DFT results

compound & symmetry & case & theory & mean atomic volume [Å³ per atom] & measured \\
\hline
ZrSi$_5$N$_8$ & R$\bar{3}$m & - & SevenNet-l3i5+D3(BJ) (machine-learned potential) & 9.2 & - \\
hafnium monocarbide (HfC) & P6$_3$mc & relaxed from P63mc polymorph 1 & DFT (PBE) & 15.7 & - \\
La$_3$AgSiS$_7$ & P6$_3$ & (0001)-plane biaxial strain: -0.5% & DFT (PBE) & 23.0 & unstrained La3AgSiS7 (P63): volume = 22.67 Å³/atom (293 K, diffraction) \\
P & Cmce & +2.4% biaxial strain in the (010) plane & r²SCAN+D3(BJ) & 20.3 & unstrained P (Cmce): volume = 19.03 Å³/atom (293 K, diffraction) \\
CdHgAsBr & R3m & uniaxially strained by -1.2% along [0001] & DFT (PBEsol) & 30.6 & - \\
HfTiC$_2$ & Pmmn & (010)-plane biaxial strain: +2.25% & DFT (PBE) & 11.9 & - \\
LiPd$_2$Mg & Fm$\bar{3}$m & - & PET-OMat-S (machine-learned potential) & 14.9 & - \\
NbMoN$_2$ & P6$_3$/mmc & (0001)-plane biaxial strain: +1.5% & DFT (PBE) & 10.7 & - \\
GaAl$_2$P$_2$N & P3m1 & - & MACE-MPA-0 (machine-learned potential) & 17.0 & - \\
In$_2$ScAlO$_6$ & Cm & - & DFT (PBE) & 12.2 & - \\
Al$_3$PAs$_2$ & P3m1 & - & GFN1-xTB (tight binding) & 21.5 & - \\
Y$_3$Ir$_2$Ga$_2$Sb$_2$ & C2/m & uniaxially strained by +1.5% along [001] & DFT (PBEsol) & 20.5 & - \\
TaGeSi & P4mm & - & DFT (PBEsol) & 15.1 & - \\
RbLiTa2O6 & Amm2 & -1% biaxial strain in the (001) plane & revPBE & 13.1 & - \\
Ruddlesden–Popper Sr$_3$V$_2$O$_7$ & - & uniaxially strained by -2% along [001] & PET-OMAD-S (machine-learned potential) & 11.9 & - \\
boron phosphide (BP) & Fmm2 & - & GFN1-xTB (tight binding) & 16.1 & BP (F-43m): volume = 11.68 Å³/atom (diffraction) \\
HgMgSe$_2$ & P3m1 & - & DFT (PBEsol) & 27.6 & - \\
Zn$_3$Cd$_4$SeTe$_6$ & Cm & - & PET-MAD-S 1.6 (machine-learned potential) & 31.3 & - \\
Ga$_2$PAs & R3m & - & DFT-LDA & 20.8 & - \\
TaSTe & P$\bar{6}$m2 & - & PBE+D3(BJ) & 21.4 & - \\
Al4Se3S & P3m1 & - & PBE+D3 & 24.6 & - \\
V2CO & R-3m & - & DFT (PBE) & 9.4 & - \\
niobium diselenide (NbSe$_2$) & P6$_3$/mmc & - & PBE+D3(BJ) & 20.6 & volume = 21.44 Å³/atom (diffraction) \\
SiC3 & P-6m2 & - & PET-OMat-S+D3(BJ) (machine-learned potential) & 11.7 & - \\